First-principles data

formula & space group & system & theory & remark & maximum zone-center phonon frequency (no LO-TO splitting) [cm^-1] & experiment \\
\hline
W$_{3}$Nb & #10 & - & DFT (PBE) & without LO-TO splitting & 241 & - \\
TiSi (titanium monosilicide) & #65 & +0.5% biaxial strain in the (010) plane & optB86b-vdW & without LO-TO splitting & 354 & - \\
InBNP & R3m & - & PET-OMat-S (machine-learned potential) & without LO-TO splitting & 947 & - \\
Sr$_{2}$AgCBr & #123 & - & PET-OMAD-S (machine-learned potential) & without LO-TO splitting & 656 & - \\
WSeTe & - & two-dimensional structure, -1% biaxial strain in its plane & r2SCAN+D3(BJ) & without LO-TO splitting & 287 & - \\
Au2PdIn & P4/mmm & - & DFT (PBEsol) & without LO-TO splitting & 165 & - \\
TiSi$_{3}$C$_{4}$ & #156 & - & MACE-MPA-0 (machine-learned potential) & without LO-TO splitting & 788 & - \\
MgSnN2 & R3m & on the lattice of MgGeN2 & r2SCAN meta-GGA & without LO-TO splitting & 788 & - \\
B3 beryllium selenide & - & -2.4% uniaxial strain along [111] & DFT (PBEsol) & without LO-TO splitting & 533 & BeSe (F-43m): highest zone-centre phonon = 501 cm⁻¹ (film, Raman scattering) \\
WSiGe & P3212 & -1.5% uniaxial strain along [0001] & r2SCAN meta-GGA & without LO-TO splitting & 379 & - \\
AlGa$_{2}$PAs$_{2}$ & #44 & - & GFN1-xTB (tight binding) & without LO-TO splitting & 379 & - \\
CdZnO2 & R3m & +3% biaxial strain in the (10-10) plane & DFT (PBE) & without LO-TO splitting & 488 & - \\